r²SCAN gives Na2MgMoO5 [P4/nmm] a theoretical E_g of 2.72 eV.
r2SCAN+U gives MgNiTc2O6 [R-3] a theoretical E_g of 1.86 eV.
r2SCAN+U gives Fe3Al3Cr2O12 [R-3] a theoretical E_g of 2.03 eV.
r²SCAN gives K2Mo2Br5Cl3 [C2] a theoretical E_g of 2.23 eV.
HSE06 gives BeRe2O8 [P-3m1] a theoretical E_g of 5.17 eV.
r²SCAN predicts that Ca3EuO4 [P4/mmm] has a theoretical E_g of 0.00 eV.
HSE06 gives ZnInTe2Br [I-42d] a theoretical E_g of 2.14 eV.
HSE06 gives Bi2SiO5 [P-1] a theoretical E_g of 4.10 eV.
HSE06 predicts that Na3ScTiS5 [Cm] has a theoretical E_g of 1.52 eV.
HSE06 gives BaGa2SnSe6 [P1] a theoretical E_g of 2.51 eV. In the lab, BaGa2SnSe6 (trigonal, R3) shows a band gap of 1.95 eV.
DD-r2SCANH gives gamma-LiBO2 a theoretical E_g of 11.44 eV. When LiBO2 (P21/c) is measured, the optical gap is 7.56 eV (vacuum-UV transmission cutoff).
HSE06 predicts that TaO2Cl2 [C2/c] has a theoretical E_g of 2.42 eV.
r2SCANh gives Cs2GeIF5 [R32] a theoretical E_g of 4.20 eV.
r2SCAN+rVV10 predicts that Y2Tc3NiSi4 [P-4m2] has a theoretical E_g of 0.00 eV.
DD-r2SCANH gives LiSi2BO6 [C2] a theoretical E_g of 9.84 eV.
HSE06 gives Tl2Ba2O3 [R-3m] a theoretical E_g of 2.69 eV.